Calculated properties

[MS2] wurtzite HgTe (P63mc), at 0.5 GPa: atomic volume = 33.9 Å3/atom [expt.: HgTe (F-43m) at ambient pressure: volume 33.70 Å³/atom (diffraction)]
[rigid-ion Morse (force field)] scandium aluminum oxide (ScAlO₃) (R32): atomic volume = 10.1 Å3/atom [expt.: ScAlO3 (Pnma): volume 9.30 Å³/atom (293 K, diffraction)]